Calculated properties

Compound  Space group  System  Theory  Remark  Result  measured
rhombohedral HgZnS2  R3m, #160  -2.4% biaxial strain in (11-20), no Poisson relaxation  DFT (PBEsol)  doubtful  energy difference ΔE with respect to the unstrained lattice 13.58 meV atom⁻¹  -
orthorhombic Ca3PSb  Pmm2, #25  -  r²SCAN+D3(BJ)  -  mean atomic volume 34.1 Å^3/atom  -
monoclinic Pb3Ge5  Pm, #6  -  PET-OMAD-S (machine-learned potential)  without LO-TO splitting  ω_max(Γ) 251 1/cm  -
cubic Ir3Ga  Pm-3m, #221  -  rev-vdW-DF2  -  compression modulus 284 GPa  -
trigonal TiPt3SSe7  P3m1, #156  +2.4% equibiaxial strain in (11-20)  PBE+D3(BJ)  -  energy difference ΔE with respect to the unstrained lattice 7.593 meV atom⁻¹; avg. in-plane stress (+ = tension) 2.407 GPa  -
rhombohedral zinc metastannate  R32, #155  -  DFT (PBE)  doubtful: it includes the strain energy of another functional's geometry  ΔEf -1.46 eV per atom  -
Cd2P2O7  C2/m  -  r2SCAN meta-GGA  -  ΔEf -2.12 eV per atom  -
tetragonal EuPbTi2O6  I-42m, #121  -  MACE-MPA-0 (machine-learned potential)  without LO-TO splitting  ω_max(Γ) 732 1/cm  -
rhombohedral CoNi2Cu2  R3m, #160  at 15 gigapascals  DFT (PBEsol)  -  volumetric change -6.103 %  -
rhombohedral zinc tin arsenide  R3m, #160  -  DFT (PBE)  -  average DOS within approximately ±0.2 eV of the Fermi level 0.075 states/eV per atom; energy difference ΔE with respect to the P3m1 phase -13.79 meV atom⁻¹  -
monoclinic CoNiO2  P2/m, #10  +1.6% equibiaxial strain in (100)  PET-OMat-S (machine-learned potential)  doubtful  energy difference ΔE with respect to the unstrained lattice 4.625 meV atom⁻¹; avg. in-plane stress (+ = tension) 4.692 GPa  -
Lu  P63/mmc  -  PET-OMat-S (machine-learned potential)  -  mean atomic volume 29.5 Å^3/atom  volume = 29.69 Å³/atom (diffraction)
Ti3Hf2C2N3  I4/mmm  -  LAK  -  average DOS within approximately ±0.2 eV of the Fermi level 0.345 states/eV per atom  -
A15 Cr3Pt  Pm-3n, #223  starting from the Pm-3n structure  r2SCAN meta-GGA  -  average DOS within approximately ±0.2 eV of the Fermi level 1.456 states/eV per atom  -
TaWS2Se2  P3m1  +2.4% uniaxial strain along [1-100], other dimensions held  PBE+D3(BJ)  -  mean nearest-neighbour distance 2.494 Å; min. W–1NN distance 2.429 Å; longest center-to-vertex distance in the W coordination polyhedron 2.566 Å  -
orthorhombic FePt2Cu  Pmmm, #47  -  DFT (PBEsol)  -  mean atomic volume 13.5 Å^3/atom  -
MnAlO3  P-1  -  DFT-LDA  -  largest atomic spin magnetic moment 3.756 μ_B  -
orthorhombic SnGe2SiO8  Cmmm, #65  -  DFT-LDA  -  mean atomic volume 9.5 Å^3/atom  -
tetragonal zirconium dioxide  -  -  GW (G₀W₀@PBE)  -  calculated band gap 5.56 eV  band gap = 5.8 eV (tetragonal)
Na2Pt  P63/mmc  -  LAK  -  calculated band gap 0.33 eV  -
GeSb2SeTe3  -  free-standing 2D crystal, ε_biax = +4% in plane  DFT (PBEsol)  without LO-TO splitting  ω_max(Γ) 169 1/cm  -
CuAl2-type Ta2Ni  I4/mcm  -  DFT (PBEsol)  -  average DOS within approximately ±0.2 eV of the Fermi level 1.005 states/eV per atom  -
trigonal tellurium  P3121, #152  +0.75% shear, axes [1-100] and [11-20]  PBE+D3(BJ)  -  lowest zone-centre optic mode frequency (negative when imaginary) 80.51 1/cm  -
trigonal In4SeS3  P3m1, #156  -  rSCAN  doubtful: it includes the strain energy of another functional's geometry  ΔEf -0.70 eV per atom  -
orthorhombic Ti2N2O  Cmc21, #36  -  PW91  doubtful: it includes the strain energy of another functional's geometry  ΔEf -1.90 eV per atom  -
monoclinic hafnium tetrachloride  C2/c, #15  -  PBE+D3(BJ)  without LO-TO splitting  ω_max(Γ) 376 1/cm  -
cubic KNaSbNbO6  F-43m, #216  -1.5% equibiaxial strain in (110)  mBJ  doubtful  CBM effective mass 0.35 m_e  -
rhombohedral Zn2SeTe  R3m, #160  +1.5% equibiaxial strain in (0001)  GW (G₀W₀@PBE)  -  calculated smallest valence-to-conduction band gap at the same k-point 1.424 eV  unstrained ZnSe0.5Te0.5 (alloy, F-43m): band gap = 2.3 eV
cubic perovskite rubidium manganese fluoride  Pm-3m, #221  fixed RbVF3 cell  DFT (PBEsol)  -  magnetic moment 0.00 Bohr magnetons per atom  -
fluorite-type CoSi2  Fm-3m  +6.75% shear strain between [110] and [001]  PET-MAD-S 1.6 (machine-learned potential)  -  energy difference ΔE with respect to the unstrained lattice 15.41 meV atom⁻¹; shear stress τ 6.037 GPa  -
monoclinic Na2NiTiO4  P2/m, #10  +1.5% biaxial strain in (100), no Poisson relaxation  DFT (PBE)  -  magnetic moment 0.25 Bohr magnetons per atom  -
Sc2BN3  Immm  -  PET-OMat-S (machine-learned potential)  without LO-TO splitting  ω_max(Γ) 705 1/cm  -